{"compound": "Janus PtSSe", "space_group": "P3m1", "system": "sheet, 1 layer", "method": "PBE", "remark": "doubtful", "VBM depth below vacuum [eV]": 6.34}
{"compound": "WS2", "space_group": "P63/mmc", "system": "sheet, 3 layers", "method": "rev-vdW-DF2", "EA [eV]": 4.14, "measured": "WS2 (R3m): electron affinity = 3.62 eV (film, 1 layer, inverse photoemission with UPS)"}